* wurtzite cadmium(II) sulfide, (11-20) slab, 6.2 Å film: HSE06@PBE ionization potential 6.74 eV; vs measured: CdS (P63mc): ionisation energy 7.26 eV (photoemission)
* Ga5NP3As (Imm2, no. 44), (100) slab, 5.6 Å film: r²SCAN0 EA 4.48 eV
* BaTiO3 (barium titanium oxide) (Amm2, no. 38), under +0.5% of biaxial strain in the (001) plane: HSEsol calculated largest Eg near the Fermi energy 3.808 eV, calculated HOMO-LUMO energy gap ΔEHL 3.808 eV; vs measured: unstrained BaTiO3 (tetragonal, P4mm): band gap 3.3 eV
* Ti5VN6 (C2/m), (100) surface, 6.3 Å film: LDA surface energy per unit area 1.61 J/m²
* Ga2SeS, atomically thin sheet: HSE06 (remark: doubtful) ionization potential 6.61 eV
* CoAgAl2 (P4/mmm, no. 123): PBE minimum optical phonon frequency ω_min at the Γ point (imaginary modes negative) 80.88 cm^-1
* Hg2Zn3S4Se (Imm2, no. 44): PET-OMAD-S (machine-learned potential) V/N 22.1 A^3/atom
* Ga3PAs2 (Imm2): GFN1-xTB (tight binding) V/N 23.5 A^3/atom